Calculated properties

| Compound | Space group | System | Theory | Remark | Result | observed |
|---|---|---|---|---|---|---|
| 2H-ScCuO2 | P63/mmc | - | DFT-PBE | - | calculated direct band gap 2.383 eV | ScCuO2 (3-layer polytype, R-3m): optical gap 3.88 eV (powder, UV-vis absorption spectra) |
| monoclinic TiGe$_2$O$_6$ | C2 | biaxial ε$_∥$ = -3%, (010) plane | DFT-PBE | - | E$_{strain}$ 6.397 meV atom⁻¹; mean biaxial stress (tension positive) -1.848 GPa | - |
| SnSi4C5 | Imm2 | - | GFN1-xTB (tight binding) | - | Voigt–Reuss–Hill shear modulus 121.1 GPa; polycrystalline Young's modulus (Hill) 301.0 GPa; ν$_{VRH}$ 0.242; theoretical Vickers hardness (H$_v$, empirical model) 18.29 GPa; polycrystalline longitudinal elastic wave velocity v$_l$ 9.248 km/s | - |
| L21 FeCo$_2$In | - | - | DFT (r2SCAN) | - | mean magnitude of the group velocity on the Fermi surface 4.240 10⁵ m/s; largest local magnetic moment (spin contribution) 3.001 Bohr magnetons | - |
| MoS$_2$ | - | 2D sheet, biaxial strain ε$_∥$ = +1.2% | DFT-PBE | - | lowest zone-centre optic mode frequency (negative when imaginary) 272.9 cm-1 | - |
| C5Si | P-3m1 | - | DFT-PBEsol | - | electron effective mass m* 0.48 m_0 | - |
| monoclinic ordered Cs$_{1.5}$K$_{0.5}$AgSb | Pm | - | mBJ | doubtful | electron effective mass m* 0.56 m_0 | - |
| rhombohedral Ga$_2$NP | R3m | under uniaxial strain of -2.4% in the [0001] direction | DFT-PBEsol | - | average lateral strain 0.582 % | - |
| MgZnTe2 | R3m | - | DFT (LDA) | - | mean atomic volume 29.4 Å³/atom | - |
| cubic Mn$_6$IrFeN$_2$ | Fm$\bar{3}$m | - | PET-OMat-S (machine-learned potential) | - | mean atomic volume 11.0 Å³/atom | - |
| LaTaO4 | Cmc21 | -3.6% biaxial strain in the (001) plane | DFT-PBE | doubtful | reciprocal of the direction-averaged inverse hole effective mass 1.587 m_0 | - |
| tetragonal Sr$_2$ZrSnO$_6$ | I4/m | - | DFT (r2SCAN) | doubtful | reciprocal of the direction-averaged inverse hole effective mass 2.263 m_0 | - |
| trigonal Ga$_3$P$_2$As | P3m1 | - | MACE-MPA-0 (machine-learned potential) | - | mean atomic volume 21.8 Å³/atom | - |
| GaYP2 | P3m1 | - | DFT (LDA) | - | electron effective mass m* 0.11 m_0 | - |
| tetragonal GeSi$_5$ | I$\bar{4}$m2 | at p = 1 GPa | Tersoff (force field) | - | lowest zone-centre optic mode frequency (negative when imaginary) 166.9 cm-1 | - |
| cubic NbIr$_3$ | Pm$\bar{3}$m | lattice parameters set to ZrIr$_3$ values | DFT-PBEsol | - | average DOS within approximately ±0.2 eV of the Fermi level 0.428 states/eV per atom; mean magnitude of the group velocity on the Fermi surface 5.626 10⁵ m/s | - |
| trigonal Ge$_2$InGaTe$_5$ | P3m1 | at p = 1 GPa | rVV10 | - | mean atomic volume 28.9 Å³/atom | - |
| rhombohedral TiRuO$_3$ | R3c | (0001)-plane biaxial strain: -3%, cell clamped out of plane | DFT (r2SCAN) | - | avg. NN distance r$_{NN}$ 1.936 Å; smallest first-neighbour distance of oxygen 1.919 Å; longest O–X distance (X = first-shell neighbor) 2.065 Å | - |
| tetragonal ordered Ga$_{0.4}$Al$_{0.6}$As | I$\bar{4}$m2 | - | DFT-PBE | - | lattice parameter along the a axis 4.063 Å; unit-cell edge length c 28.63 Å; theoretical density 4.181 g/cm³; avg. NN distance r$_{NN}$ 2.483 Å; smallest first-neighbour distance of gallium 2.491 Å; longest Ga–X distance (X = first-shell neighbor) 2.491 Å | - |
| AuCdGe8 | Cmmm | - | PET-OMat-S (machine-learned potential) | without LO-TO splitting | highest phonon wavenumber at q = 0 (without LO–TO splitting) 225 cm-1 | - |
| NaSb | P4/mmm | - | PET-OMat-S (machine-learned potential) | - | mean atomic volume 26.3 Å³/atom | NaSb (P21/c): volume 29.80 Å³/atom (diffraction) |
| triclinic KLi$_3$GeO$_4$ | P$\bar{1}$ | biaxial ε$_∥$ = -1%, (001) plane | PBE0@PBE | - | calculated direct band gap 6.261 eV | - |
| TaW2ReS8 | P2/m | - | rev-vdW-DF2 | - | average DOS within approximately ±0.4 eV of the Fermi level 0.500 states/eV per atom | - |
| orthorhombic WTiO$_4$ | Cmmm | under uniaxial strain of +2.4% in the [001] direction | DFT-PBE | - | longest O–X distance (X = first-shell neighbor) 2.042 Å; average lateral strain -0.738 % | - |